First-principles data

[r2SCAN] β-Y2NCl3 [No. 12], under uniaxial strain of -1.2% in the [010] direction: volume per atom = 22.8 Å³/atom; vs experiment: unstrained Y2NCl3 (C2/m): volume 21.86 Å³/atom (diffraction)
[HSE06] rock-salt GaTe [Fm-3m]: volume per atom = 25.1 Å³/atom; vs experiment: GaTe (C2/m): volume 29.94 Å³/atom (diffraction)
[r²SCAN+SOC] Ta3W2 [No. 139]: volume per atom = 17.0 Å³/atom
[LDA] HfCrN [P4/nmm]: volume per atom = 11.3 Å³/atom
[WC] Hf2V3Fe [No. 166]: volume per atom = 15.1 Å³/atom
[PET-OMAD-S (machine-learned potential)] Pb3ZrTiSnO9 [No. 8], (010) biaxial strain, ε = -1%: volume per atom = 13.4 Å³/atom
[rev-vdW-DF2] TeI [No. 2] (remark: doubtful: it relaxed to a cell whose proportions differ from the given one's by over 8%): volume per atom = 38.6 Å³/atom; vs experiment: TeI (C2/m): volume 37.97 Å³/atom (diffraction)
[PET-MAD-S 1.6+D3(BJ) (machine-learned potential)] C2Cl4N3P [No. 63], at a pressure of 8 GPa: volume per atom = 15.0 Å³/atom